Formula, Symmetry, Case, lab value, Functional, Remark, Result
ordered In0.125Al0.875, "P4/mmm, #123", -, -, PET-OMAD-S (machine-learned potential), -, bulk elastic modulus 73 GPa
PtAg3CuAl3, "P4mm, #99", -, -, DFT-PBE, -, density of states within about 0.2 eV of the Fermi energy 0.281 states/eV per atom
Sn2Si3O10, C2, -, -, DFT-PBE, doubtful: it relaxed to a cell whose proportions differ from the given one's by over 8%, volume 26.6 A^3/atom
Li4SrTe2Br2, P4/mmm, -, -, GW (G₀W₀@PBE), -, calculated bandgap energy 3.87 eV
SrTlVF6, "P-31c, #163", -, -, PBE+U, -, volume 17.6 A^3/atom
Ag6Cr2O8BrCl, "P4mm, #99", -2% uniaxial strain along [100], -, PET-MAD-S 1.6+D3(BJ) (machine-learned potential), -, strain energy 1.117 meV per atom; tension-positive uniaxial stress -1.137 GPa
SrAuAs, "P6_3/mmc, #194", +3% biaxial strain in the (10-10) plane, -, DFT-PBE, -, strain energy 13.39 meV per atom; average in-plane stress (tensile positive) 2.719 GPa
Al2PAs, R3m, "+2% biaxial strain in the (0001) plane, other dimensions held", -, r2SCAN+D3(BJ), -, strain energy 10.74 meV per atom; average in-plane stress (tensile positive) 3.909 GPa
L12 Ni3Pt, "Pm-3m, #221", +2.25% biaxial strain in the (001) plane, "unstrained Ni3Pt (Cu3Au type (L1_2), ordered, Pm-3m): saturation moment per atom 0.38 μB (annealed, ordered; extrapolated to 0 K)", DFT-r2SCAN, -, net spin moment 0.72 μB per atom
W2Mo2SSe7, "Cm, #8", +1.5% biaxial strain in the (100) plane, -, HSE06@PBE, -, calculated Eg^dir 1.790 eV
ordered Sn0.5Si0.5O2, "Cmmm, #65", -, -, DFT (LDA), -, volume 9.9 A^3/atom
Fe2Co, "R32, #155", -, -, DFT-PBE, -, density of states within about 0.2 eV of the Fermi energy 1.393 states/eV per atom
L12 TiPd3, "Pm-3m, #221", on the lattice of TiZn3, -, WC, -, lowest zone-center optical phonon frequency (negative if imaginary) 140.1 cm^-1
ordered Hg0.5Cd0.5Cl2, -, atomically thin sheet, -, vdW-DF, -, ionization potential (IP) 7.83 eV
YSc3AlN5, Imm2, +1.2% biaxial strain in the (010) plane, -, DFT-PBEsol, -, strain energy 4.259 meV per atom; average in-plane stress (tensile positive) 5.066 GPa
GaAlP2, P3m1, +0.75% uniaxial strain along [11-20], -, PBE+D3, -, directionally averaged hole effective mass (harmonic mean) 0.314 m0; strain energy 0.460 meV per atom; tension-positive uniaxial stress 0.945 GPa
Bi2RuVO6, P4/mmm, -, -, DFT-PBEsol, -, net spin moment 0.06 μB per atom
Au2ZnSnSe4, "I-42m, #121", -, -, DFT-PBEsol, -, volume 25.6 A^3/atom
ordered Sn0.25Si0.75S2, "Pmmm, #47", -, -, BLYP, doubtful: it includes the strain energy of another functional's geometry, formation enthalpy -0.15 eV atom⁻¹
ordered Hf0.5Ti0.5O2, "I4_1/a, #88", on the lattice of HfZrO4, -, revPBE, -, calculated Eg^dir 3.055 eV
Hf3NbO8, "I-42m, #121", -, -, revPBE, doubtful, density of states within about 0.4 eV of the Fermi energy 0.340 states/eV per atom
ordered In0.5Ga0.5N, "P3m1, #156", -, "In0.5Ga0.5N (alloy, wurtzite, P63mc): band gap 1.75 eV (film, 295 K, optical absorption)", DFT-PBEsol, doubtful: the gap is so narrow that the bands may be crossed or inverted, calculated bandgap energy 0.05 eV
Sr2RuNbO6, C2/m, +2% uniaxial strain along [010], -, DFT-PBE, -, net spin moment 0.10 μB per atom
ordered Zr0.5Ti0.5Ge, "P2/m, #10", -, -, DFT-PBE, -, calculated bandgap energy 0.00 eV
BaHI (barium hydride iodide), "P4/nmm, #129", +2.25% shear strain between [100] and [001], -, DFT (LDA), without LO-TO splitting, top zone-centre optical mode 819 cm^-1
Ga3Al2P4As, "Cm, #8", -, -, DFT-PBEsol, -, minimum first-shell coordination distance d_min of P 2.354 angstrom; maximum distance from P to its first-shell neighbors 2.373 angstrom
ordered InP0.8As0.2, "I-4, #82", at 4 GPa, -, HSE06@PBE, -, calculated bandgap energy 1.25 eV
ordered Sc0.5Ga0.5N, "P4/mmm, #123", -, -, SevenNet-l3i5 (machine-learned potential), without LO-TO splitting, top zone-centre optical mode 513 cm^-1
hexagonal lutetium disilicide, -, +0.5% biaxial strain in the (0001) plane, -, DFT-PBE, without LO-TO splitting, top zone-centre optical mode 391 cm^-1
NbWTi2Se8, "P3m1, #156", at 6 GPa, -, GFN1-xTB (tight binding), -, density of states within about 0.4 eV of the Fermi energy 0.828 states/eV per atom
BaCaZr2O6, Imm2, +3% shear strain between [001] and [010], -, DFT-PBEsol, -, mean NN distance 2.167 angstrom; minimum first-shell coordination distance d_min of Zr 2.066 angstrom; maximum distance from Zr to its first-shell neighbors 2.138 angstrom
Sb (antimony), "Pm-3m, #221", at 3 GPa, -, LAK, -, Fermi velocity averaged over the Fermi surface 16.45 10⁵ m/s